Calculated properties

SCAN run on silver scandium lead oxide AgScPbO₄ (space group I-4) (remark: doubtful: it includes the strain energy of another functional's geometry) finished: E_f = -1.52 eV atom⁻¹
r2SCAN+D3(BJ)-ATM run on Fr₂I₅P (space group I4mm) finished: hole effective mass (harmonic mean over directions) = 1.532 mₑ
PET-OMat-S (machine-learned potential) run on CuPSe₂Tl₂ (space group I-4m2) finished: elastic stiffness constant C44 = 29.39 GPa, polycrystalline Poisson's ratio ν (Hill average) = 0.308, polycrystalline longitudinal sound velocity = 3.307 km/s, transverse sound velocity vt of the polycrystalline aggregate = 1.742 km/s, Debye temperature from elastic constants = 192.7 K
PBEsol run on Fe-Rh-Ni compound FeRhNi₄ (space group Amm2) finished: E_f = -0.03 eV atom⁻¹
r2SCAN+SOC run on Sn3Pb2Si3 (space group Amm2) (remark: doubtful: the cell and its end members may not have kept one structure) finished: E_mix (ref. Sn₅Si₃ and Pb₅Si₃, both Amm2) = 22.01 meV/atom
rev-vdW-DF2 run on cadmium aluminum telluride CdAl₂Te₄ (space group I422) finished: density of states N(E) averaged over approximately EF ± 0.2 eV = 0.236 states/eV per atom
SG4 run on potassium hexafluorostannate (space group P-31m) finished: calculated smallest direct gap = 5.523 eV
PBEsol run on PSbSiZn (space group Cc), +1.5% biaxial strain in the (001) plane finished: lowest Γ-point phonon frequency excluding acoustic modes (imaginary reported as negative) = 68.77 cm⁻¹
r2SCAN run on InAlBSb3 (space group P3m1) finished: lowest Γ-point phonon frequency excluding acoustic modes (imaginary reported as negative) = 37.35 cm⁻¹
PBEsol run on GeSi (space group Cm), at 3 GPa finished: lowest Γ-point phonon frequency excluding acoustic modes (imaginary reported as negative) = 84.12 cm⁻¹
SevenNet-l3i5+D3(BJ) (machine-learned potential) run on barium hexafluorotitanate (space group Cmme) finished: E_f = -3.61 eV atom⁻¹
r2SCAN+SOC run on Cd3HgBi4As4 (space group P3m1) finished: calculated VBM–CBM gap = 0.00 eV
PBEsol run on HfO2 (space group P42/nmc), +1.5% biaxial strain in the (110) plane finished: calculated smallest direct gap = 4.639 eV; vs lab value: unstrained HfO2 (monoclinic, P21/c): smallest direct gap = 5.61 eV (powder, 300 K, diffuse reflectance)
DD-PBE0 run on francium silver gold sulfide Fr₂Ag₅AuS₄ (space group C2/m) finished: calculated VBM–CBM gap = 3.21 eV
PBEsol run on Zr-Pt-Pd-Zn compound Zr₃Pt₂PdZn₃ (space group P-62m) finished: E_f = -0.77 eV atom⁻¹
rVV10 run on Sc-Pd-Zn compound ScPd₂Zn₃ (space group P4mm) (remark: doubtful: it includes the strain energy of another functional's geometry) finished: E_f = -0.47 eV atom⁻¹
PET-OMat-S (machine-learned potential) run on calcium gold silicide CaAu₂Si₂ (space group I4/mmm) (remark: without LO-TO splitting) finished: top zone-centre optical mode = 428 cm⁻¹
r2SCAN run on Ag₄BC (space group P4/mmm) finished: E_f = 1.15 eV atom⁻¹
r2SCAN run on SrSc2HfO6 (space group P-3m1) (remark: without LO-TO splitting) finished: top zone-centre optical mode = 810 cm⁻¹
HSE06 run on V5Mg (space group Cmmm), on the lattice of V5Al (remark: without LO-TO splitting) finished: top zone-centre optical mode = 423 cm⁻¹
DD-RSH-CAM run on 2H-tungsten ditelluride (space group P6₃/mmc), -0.8% uniaxial strain along [0001] finished: calculated VBM–CBM gap = 1.21 eV; vs lab value: WTe2 (Pmn21): band gap = 0.07 eV (nanostructure, 1 layer, micro-focus laser ARPES at 30-40 K)
PBEsol0 run on Pb₂SeSn₂Te₃ (space group R3m), +0.5% biaxial strain in the (0001) plane finished: total energy per atom referenced to zero strain = 0.327 meV/atom, direction-averaged in-plane stress σip (positive for tension) = 0.302 GPa
LDA run on CdLi₂Se₂SiTe₂ (space group Fmm2) finished: transverse sound velocity vt of the polycrystalline aggregate = 1.709 km/s, Debye temperature from elastic constants = 194.5 K
PBEsol run on MgCdHgMnO4 (space group Cm) (remark: not the ground state) finished: atomic volume = 14.2 Å³/atom